First-principles data

## Ca2NI (No. 194), (10-10) plane strained biaxially by +3%, remaining dimensions unchanged
mBEEF results
energy relative to the unstrained cell: 13.90 meV/atom
mean in-plane stress, positive in tension: 3.020 GPa

## TiMoS3Se (No. 8)
optB86b-vdW results
density of states within about 0.2 eV of the Fermi level: 0.584 states/eV per atom

## Ba2Nb2O7 (No. 12)
DFT-PBEsol results
remark: doubtful
mean electron effective mass: 0.58 m_e

## W2Nb (No. 63), biaxial ε∥ = -1.2%, (100) plane
PET-OMAD-S (machine-learned potential) results
energy relative to the unstrained cell: 5.516 meV/atom
mean in-plane stress, positive in tension: -4.586 GPa

## YHfZr2 (Cmmm)
DFT (r2SCAN) results
formation energy: 0.17 eV/atom

## MnZnO2 (No. 115)
hybrid DFT (HSE06) results
net magnetic moment: 1.25 μB/atom

## MnSe2 (P63/mmc)
r²SCAN+rVV10 results
remark: not the ground state
volume: 21.2 Å³/atom
experimental value: MnSe2 (Pa-3): volume = 22.02 Å³/atom (diffraction)

## ordered Ta0.5Nb1.5Au3 (No. 38)
PET-OMAD-S (machine-learned potential) results
formation energy: -0.16 eV/atom

## ordered Ga0.5Al0.5As0.75Sb0.25 (No. 35)
PET-OMAD-S (machine-learned potential) results
remark: without LO-TO splitting
highest zone-center phonon frequency: 352 cm-1

## LaYSn2 (No. 38)
hybrid DFT (HSE06) results
remark: doubtful: it includes the strain energy of another functional's geometry
formation energy: -0.89 eV/atom

## HfS (No. 216)
DFT (r2SCAN) results
formation energy: -0.92 eV/atom

## ordered Zr0.5Ti0.5SeTe (No. 156), -0.5% axial strain in the [11-20] direction
DFT (LDA) results
density of states within about 0.2 eV of the Fermi level: 0.349 states/eV per atom